| Crystal | Space group | Functional | Result | experiment |
|---|---|---|---|---|
| Zr6N | No. 164 | DFT-r2SCAN | density ρ 6.52 g cm⁻³; E_hull (compound itself excluded from the hull) 43 meV/atom; cohesion energy 6.11 eV atom⁻¹; N(E_F) 0.79 per eV per atom | - |
| MgSb4Se7 | No. 12 | DFT-HSE06 | calculated direct band gap 0.73 eV | - |
| Lu2CdS4 | Fd-3m | r²SCAN+rVV10 | calculated band gap 1.52 eV | band gap = 2.5 eV (powder, 300 K, optical) |
| Zn8GaSi7Sb16(102) slab | No. 82 | DFT-r2SCAN | surface energy 0.64 J m⁻² | - |
| CaMnSnO4 | No. 26 | r²SCAN+U | formation energy per atom -2.39 eV atom⁻¹ | - |
| ordered Bi2Te2.5S0.5 | No. 8 | r²SCAN+rVV10 | bulk modulus 29 GPa | - |
| Rh10GeAs4(01-15) slab | No. 166 | DFT-r2SCAN | work function φ 4.63 eV | - |
| ordered CdTe0.8S0.2 | No. 156 | r²SCAN+rVV10 | formation energy per atom -0.54 eV atom⁻¹ | - |
| MgHgSi2P4 | I-4 | evGW0 from r²SCAN | lowest direct quasiparticle bandgap at the evGW₀ level 2.40 eV | - |
| Sr2Ga7Ge | P4mm | r²SCAN+rVV10 | formation energy per atom -0.46 eV atom⁻¹ | - |
| PdAg6(11-20) slab | No. 166 | DFT-r2SCAN | work function φ 4.40 eV | - |
| Ga8O5(BO4)(BO3)3 | No. 8 | DFT-r2SCAN | average volume per atom 11.3 Å^3/atom | - |